MgMnNi2C [P4/mmm] by DFT (LDA) (remark: not the ground state) → volume 11 Å³ per atom
ordered Ga0.8Al0.2N [I-4m2], at 4 GPa by DFT-PBEsol → volume 11 Å³ per atom
CO2 [Cc] by DFT-PBEsol → volume 8 Å³ per atom [experiment: CO2 (Pa-3): volume = 14.82 Å³/atom (150 K, diffraction)]
Ti6O [P-31m], +3.6% uniaxial strain along [0001] by r²SCAN-L → volume 16 Å³ per atom [experiment: unstrained Ti6O (P-31m): volume = 15.43 Å³/atom (diffraction)]
AlIrHfBa [F-43m] by PET-MAD-S 1.6 (machine-learned potential) → volume 20 Å³ per atom
ZrSi2Ge [I4/mmm] by DFT-r2SCAN → volume 17 Å³ per atom
PdNi4 [I4/m] by EAM (force field) → volume 12 Å³ per atom
Mg2Pt4Zn2B [I4/mmm] by DFT (LDA) → volume 14 Å³ per atom
Cs3AuI2 [I4/mmm] by r²SCAN+rVV10 → volume 53 Å³ per atom
Ba2Li [I4/mcm] by DFT-HSE06 → volume 54 Å³ per atom
Ag2Al2SO3 [Pc] by DFT (LDA) → volume 14 Å³ per atom
ordered V3Al0.5Ga0.5 [Pm-3] by DFT-r2SCAN → volume 14 Å³ per atom
Pt3Rh [Cmmm] by DFT (LDA) → volume 14 Å³ per atom
ordered Ba0.5Sr0.5MoO4 [Pm] by mBEEF → volume 17 Å³ per atom
ordered Cs0.5Rb0.5PbI3 [Pmn21] by PET-OMat-S+D3(BJ) (machine-learned potential) → volume 43 Å³ per atom
SnPdPtMg [F-43m] by DFT-HSE06 → volume 17 Å³ per atom
Pt3Cd [Pm-3m], -1.6% biaxial strain in the (001) plane by GAM → volume 17 Å³ per atom
ordered In0.6Al0.4P0.4As0.6 [R3m], -0.5% biaxial strain in the (0001) plane by DFT-r2SCAN → volume 25 Å³ per atom
ordered Zr0.5Ti0.5NiGe2 [P4mm], at 5 GPa by DFT (LDA) → volume 14 Å³ per atom
KCs2OCl [P4/mmm] by r²SCAN+D4 → volume 34 Å³ per atom
Zn3CaO4 [Amm2] by SevenNet-0 (machine-learned potential) → volume 14 Å³ per atom
InBrI2 [Cm] by BEEF-vdW → volume 49 Å³ per atom
BaGeAs [P-6m2] by r²SCAN-L → volume 29 Å³ per atom
Zn3Zr2Ge [Pmm2] by MACE-MPA-0 (machine-learned potential) → volume 17 Å³ per atom
ZrLiAsO5 [C2/c] by DFT-HSE06 → volume 13 Å³ per atom
SnCdBr6 [R-3] by optB88-vdW → volume 30 Å³ per atom
monoclinic NbAlO4, +1% biaxial strain in the (001) plane by PET-MAD-S 1.6+D3(BJ) (machine-learned potential) → volume 12 Å³ per atom
BiSeBr [P63mc], +2.25% biaxial strain in the (0001) plane by r²SCAN+D3(BJ)+SOC → volume 32 Å³ per atom
Mg3ZnO4 [C2/m], +0.75% biaxial strain in the (100) plane by DFT-PBEsol → volume 10 Å³ per atom
Ga2TeSe [R-3m] by PET-OMAD-S (machine-learned potential) → volume 22 Å³ per atom
NbCuO3 [C2/m], +3% biaxial strain in the (100) plane by DFT-r2SCAN → volume 14 Å³ per atom [experiment: unstrained NbCuO3 (C2/m): volume = 13.54 Å³/atom (diffraction)]
GaLaY2N [P4/mmm] by r²SCAN+SOC → volume 23 Å³ per atom